tetragonal Li2HgSnSe4 (I-42m)
functional: r²SCAN+rVV10
average volume per atom: 25.7 Å³/atom

monoclinic Sr3Ni3Ga4 (C2/m)
functional: r2SCAN meta-GGA
average volume per atom: 22.3 Å³/atom

orthorhombic Ti3O3N2 (Cmcm)
functional: HSE06 hybrid DFT
average volume per atom: 11.3 Å³/atom

orthorhombic Ti6Ge5 (Ibam)
functional: DFT-LDA
average volume per atom: 15.1 Å³/atom
experimental value: volume 16.00 Å³/atom (diffraction)

C15 CaNi2
functional: r2SCAN meta-GGA
average volume per atom: 14.9 Å³/atom

Sr3Cu2Fe2O5S2 (I4/mmm)
functional: r2SCAN meta-GGA
average volume per atom: 14.4 Å³/atom

La2AgAuCd (Cmmm)
functional: r2SCAN meta-GGA
average volume per atom: 27.0 Å³/atom

rhombohedral CaGa2Se2S2 (R-3m)
functional: r²SCAN+rVV10
average volume per atom: 24.3 Å³/atom

cubic AcPt4Hg (F-43m)
functional: revTPSS
average volume per atom: 19.0 Å³/atom

rhombohedral FeCrO3 (R3c)
functional: r2SCAN meta-GGA
average volume per atom: 9.8 Å³/atom

tetragonal MgAl2SnN4 (I-42m)
functional: r2SCAN meta-GGA
average volume per atom: 12.0 Å³/atom

hexagonal Co2Al5 (P63/mmc)
functional: DFT (PBEsol)
average volume per atom: 13.5 Å³/atom
experimental value: volume 13.67 Å³/atom (diffraction)